TiRhCuAl (#99)
functional: MACE-MPA-0 (machine-learned potential)
polycrystalline shear modulus in the Voigt-Reuss-Hill approximation: 45.06 GPa
polycrystalline Young's modulus (Hill): 123.1 GPa
stiffness matrix element C11: 201.3 GPa
stiffness matrix element C12: 124.0 GPa
stiffness matrix element C13: 144.2 GPa
stiffness matrix element C33: 157.3 GPa

ZrTaSi2 (R-3m)
functional: r2SCAN meta-GGA
B_0: 139 GPa

zinc-blende GaAs (F-43m), +1.5% biaxial strain in the (001) plane
functional: Tersoff (force field)
atomic volume: 23 Å3/atom
observed: unstrained GaAs (F-43m): volume 22.59 Å³/atom (diffraction)

Sr2NI (#166)
functional: PET-OMAD-S (machine-learned potential)
polycrystalline shear modulus in the Voigt-Reuss-Hill approximation: 26.35 GPa
polycrystalline Young's modulus (Hill): 65.79 GPa
stiffness matrix element C11: 89.78 GPa
stiffness matrix element C12: 25.29 GPa
stiffness matrix element C13: 21.58 GPa
stiffness matrix element C33: 77.13 GPa

beta-MoB2, +0.5% biaxial strain in the (0001) plane
functional: r2SCAN meta-GGA
atomic volume: 9 Å3/atom
observed: unstrained MoB2 (P6/mmm): volume 8.36 Å³/atom (diffraction)

HgZn2S3 (P3m1)
functional: DFT (PBEsol)
direction-averaged hole mass m_h (harmonic mean): 0.279 m0
polycrystalline shear modulus in the Voigt-Reuss-Hill approximation: 25.70 GPa
polycrystalline Young's modulus (Hill): 68.72 GPa
stiffness matrix element C11: 105.7 GPa
stiffness matrix element C12: 48.97 GPa

rhombohedral Al4C3 (#166), +0.8% uniaxial strain along [0001]
functional: DFT (PBEsol)
B_0: 162 GPa
observed: unstrained Al4C3 (R-3m): bulk modulus 233 GPa

β-GaN
functional: DFT (PBEsol)
lattice thermal conductivity at 300 K, averaged over x, y and z: 200.7 W m⁻¹ K⁻¹
orientation-averaged phonon thermal conductivity at 300 K for isotopically pure material: 277.3 W m⁻¹ K⁻¹
observed: GaN (wurtzite, P63mc): thermal conductivity 2 W/(cm K)

GaAl2P2As (#156)
functional: PET-MAD-S 1.6 (machine-learned potential)
lattice thermal conductivity at 300 K, averaged over x, y and z: 43.34 W m⁻¹ K⁻¹
κ_L (⊥ c, 300 K): 47.40 W m⁻¹ K⁻¹
κ_ph ∥ c at 300 K: 35.22 W m⁻¹ K⁻¹
orientation-averaged phonon thermal conductivity at 300 K for isotopically pure material: 44.01 W m⁻¹ K⁻¹

RuO2 (P42/mnm)
functional: DFT (PBE)
density of states N(E) averaged over approximately E_F ± 0.2 eV: 0.585 states/eV per atom

TiP-type ZrAs, +2% biaxial strain in the (0001) plane, other dimensions held
functional: DFT-LDA
density of states N(E) averaged over approximately E_F ± 0.2 eV: 0.337 states/eV per atom

MgO (#225), at 3 GPa
functional: PET-OMAD-S (machine-learned potential)
atomic volume: 9 Å3/atom
observed: MgO (Fm-3m) at ambient pressure: volume 9.34 Å³/atom (296 K, diffraction)

LiBeAs (#129)
functional: PET-OMat-S (machine-learned potential)
lattice thermal conductivity at 300 K, averaged over x, y and z: 7.747 W m⁻¹ K⁻¹
κ_L (⊥ c, 300 K): 9.535 W m⁻¹ K⁻¹
κ_ph ∥ c at 300 K: 4.170 W m⁻¹ K⁻¹
orientation-averaged phonon thermal conductivity at 300 K for isotopically pure material: 7.761 W m⁻¹ K⁻¹

B19 WIr, +1.5% biaxial strain in the (001) plane
functional: DFT (PBEsol)
λ: 0.460
electron mean free path (EMFP) at 300 K: 7.989 nm

LiPd (#187)
functional: DFT (PBEsol)
ρ_c (phonon-limited, 300 K): 9.647 uOhm cm
electron mean free path (EMFP) at 300 K: 32.21 nm

B2 ScAg (Pm-3m)
functional: DFT (PBEsol)
λ: 0.377
electron mean free path (EMFP) at 300 K: 4.976 nm

RbYTe2 (#166)
functional: r2SCAN meta-GGA
remark: doubtful: it includes the strain energy of another functional's geometry
formation energy: -1.7 eV/atom

CdAuSn (P63/mmc)
functional: DFT (PBEsol)
remark: doubtful
density of states N(E) averaged over approximately E_F ± 0.2 eV: 0.348 states/eV per atom

wurtzite SiGe (#186), -2.4% biaxial strain in the (0001) plane
functional: DFT (PBEsol)
atomic volume: 20 Å3/atom

zinc-blende CdTe (#216)
functional: DFT-LDA
atomic volume: 33 Å3/atom
observed: volume 34.01 Å³/atom (diffraction)

PdNiSi4 (#166)
functional: r2SCAN meta-GGA
density of states N(E) averaged over approximately E_F ± 0.2 eV: 0.314 states/eV per atom

ZnO (F-43m), +2% uniaxial strain along [001]
functional: PBE+D3(BJ)
calculated bandgap energy: 0.9 eV
observed: unstrained ZnO (zinc blende, F-43m): band gap 3.27 eV

Ni3Si (Pm-3m), +0.8% uniaxial strain along [111]
functional: DFT (PBEsol)
atomic volume: 10 Å3/atom

Ti2CuGa (#123)
functional: DFT (PBEsol)
softest optical mode frequency at q = 0 (negative if unstable): 137.6 cm⁻¹
phonon-limited basal-plane resistivity at 300 K: 22.45 uOhm cm
ρ_c (phonon-limited, 300 K): 38.28 uOhm cm
λ: 0.371
electron mean free path (EMFP) at 300 K: 5.052 nm

Cu3Au-type PdCu3, +1.6% biaxial strain in the (001) plane
functional: optB86b-vdW
density of states N(E) averaged over approximately E_F ± 0.2 eV: 0.371 states/eV per atom
strain energy: 2.688 meV per atom
average in-plane stress (tensile positive): 2.040 GPa

BeZnS2 (#115)
functional: DFT (PBE)
stiffness matrix element C13: 60.27 GPa
stiffness matrix element C33: 126.9 GPa
stiffness matrix element C44: 58.96 GPa
ν_VRH: 0.261
longitudinal sound speed in the polycrystalline material: 6.506 km s⁻¹
aggregate shear-wave velocity V_S: 3.699 km s⁻¹

MoAl2 (#191)
functional: r²SCAN+SOC
B_0: 166 GPa

VAl2 (P6/mmm)
functional: DFT (PBEsol)
(ρλ)_ab: 12.07 10⁻¹⁶ Ω m²
ρλ along the c-axis: 9.831 10⁻¹⁶ Ω m²

Fe2Se3S (#6)
functional: DFT (PBEsol)
aggregate shear-wave velocity V_S: 3.951 km s⁻¹
θ_D from elastic constants: 524.3 K

RuTi2C2N (#164)
functional: r2SCAN meta-GGA
remark: without LO-TO splitting
highest phonon wavenumber at q = 0 (without LO–TO splitting): 633 cm⁻¹

c-BN, at 2 GPa
functional: DFT-LDA
average electron effective mass: 0.38 m0

KAg3Cl4 (#221)
functional: DFT (PBEsol)
B_0: 43 GPa